r²SCAN+rVV10 run on (010) HfZrH4 surface in C2/m, monoclinic, 3.5 Å film finished: workfunction = 2.75 eV
PBEsol run on CdMgSSe in P3m1, trigonal finished: mean atomic volume = 25.4 Å³ per atom
r²SCAN run on (10-10) Mg5In surface in P-62m, hexagonal, 4.8 Å film finished: workfunction = 3.69 eV
PBE run on SiSn in F-43m, (110) surface, 6.4 Å film, hydrogen-capped finished: E_vac − E_VBM = 4.74 eV
r²SCAN run on Ta2O5 in Cmmm, Cl substituting for O (site 1 of 3), 20% Cl finished: a = 3.811 Å, b-axis lattice constant = 12.91 Å, lattice constant c = 4.735 Å, doped-site bond distance d_avg, averaged over the 2 nearest neighbours = 2.369 Å, relative variation of the volume per atom = 20.07 %
MACE-MPA-0 (machine-learned potential) run on GaNbC2 in P63mc, hexagonal, neutral carbon vacancy defect (Vac_C) (next to 1 Ga and 3 Nb), 32-atom cell, from the pure elements finished: E_f = 0.58 eV
PBEsol run on MgO in Fm-3m, (001) surface, 8.4 Å film finished: average nearest-neighbor distance = 2.099 Å, vertical distance between the film's topmost and bottommost nuclei = 6.375 Å, shortest interatomic distance d_min = 2.090 Å
PBEsol run on Y2Sc2Si2O9F in P1, triclinic, close pair finished: a = 6.434 Å, b-axis lattice constant = 7.782 Å, lattice constant c = 9.371 Å, d_min(F–F) = 2.593 Å
PBE+D3(BJ) run on Sb2SeTe2 in R3m, rhombohedral, 2D sheet, 1 layer finished: average nearest-neighbor distance = 2.947 Å, thickness between the outermost atoms = 7.285 Å, a = 4.158 Å
PBE+D4 run on rhombohedral antimony triselenide, 2D sheet, 3 layers finished: conduction band minimum below the vacuum level = 4.93 eV [experiment: Sb2Se3 (Pnma): electron affinity 4.15 eV]
MACE-MPA-0 (machine-learned potential) run on (11-20) In2GaAs3 surface in P3m1, trigonal, 10.7 Å film finished: surface energy per unit area = 0.47 J m⁻²
LDA run on (11-20) CoCuSn2 surface in P-3m1, trigonal, 6.0 Å film finished: workfunction = 4.65 eV
optB86b-vdW run on testibiopalladite (PdSbTe), (001)-oriented surface, 13.3 Å film finished: workfunction = 4.75 eV
r²SCAN+rVV10 run on BiVC2 in P3m1, trigonal, zirconium atom occupying a vanadium lattice site (Zr_V) (5-fold site), 12.5% Zr finished: DOS near EF (about ±0.4 eV) = 0.428 states/eV per atom
PBE run on Li2Mn3NbO8 in C2/m, Mg substituting for Mn (site 2 of 2), 1 in 6 (remark: doubtful) finished: a = 10.15 Å, lattice constant c = 6.103 Å
PET-OMat-S (machine-learned potential) run on Co2NiPtSi8 in I4/mmm, tetragonal finished: mean atomic volume = 13.7 Å³ per atom
PBE+D3(BJ) run on Td-tungsten telluride, arsenic atom occupying a tellurium lattice site (As_Te) (site 3 of 4), 1 in 16 finished: a = 3.478 Å, b-axis lattice constant = 6.279 Å, lattice constant c = 13.31 Å, doped-site bond distance d_avg, averaged over the 3 nearest neighbours = 2.561 Å, relative variation of the volume per atom = -2.370 %
PBEsol run on (100) ZrTa4C5 surface in C2/m, monoclinic, 18.3 Å film finished: DOS near EF (about ±0.2 eV) = 0.329 states/eV per atom
PET-MAD-S 1.6 (machine-learned potential) run on In3Ga2P3SbAs in Pm finished: bulk modulus = 60 GPa
PBEsol run on BaNCSI in P21/m, monoclinic finished: calculated bandgap = 3.28 eV
PBEsol run on TiP in P63/mmc, (11-20) surface, 6.9 Å film finished: average nearest-neighbor distance = 2.371 Å, vertical distance between the film's topmost and bottommost nuclei = 5.671 Å, shortest interatomic distance d_min = 2.323 Å
PBEsol run on TaWGe2Si2 in Amm2, (010) surface, 9.3 Å film finished: average nearest-neighbor distance = 2.598 Å, vertical distance between the film's topmost and bottommost nuclei = 7.381 Å, shortest interatomic distance d_min = 2.491 Å
RPBE run on MgZnSn2O6 in R3 finished: hole conductivity effective mass (directional harmonic mean) = 2.394 m_e
MACE-MPA-0 (machine-learned potential) run on RuMnO4 in Cmmm, orthorhombic finished: mean atomic volume = 11.0 Å³ per atom
PBE run on Nowotny–Juza lithium zinc phosphide finished: mean atomic volume = 15.9 Å³ per atom [experiment: volume 16.08 Å³/atom (diffraction)]
PBEsol run on AlF3 in Pm-3m finished: electron effective mass m* = 0.54 m_e
r²SCAN+D3(BJ)-ATM run on MgZnSnO4 in Imma finished: ΔEf = -2.08 eV/atom
PBEsol run on Na7Al3O8 in P-1, neutral Al vacancy (site 3 of 3), 36-atom cell, from the pure elements finished: E_f = 11.82 eV
PBE run on Al3InP2As2 in P1, triclinic finished: hole conductivity effective mass (directional harmonic mean) = 0.265 m_e, ΔE_mix vs. Cm In2PAs and Cm Al2PAs = 11.69 meV per atom
PET-OMat-S (machine-learned potential) run on magnesium germanium nitride in R3m, rhombohedral finished: lowest zone-center optical phonon frequency (negative if imaginary) = 145.6 cm^-1
optB88-vdW run on (010) CaLaCu4Ge4 surface in C2/m, monoclinic, 8.4 Å film finished: workfunction = 4.05 eV
LDA run on (010) Cd2ZnS2Se surface in Cm, monoclinic, 6.0 Å film finished: E_vac − E_VBM = 5.93 eV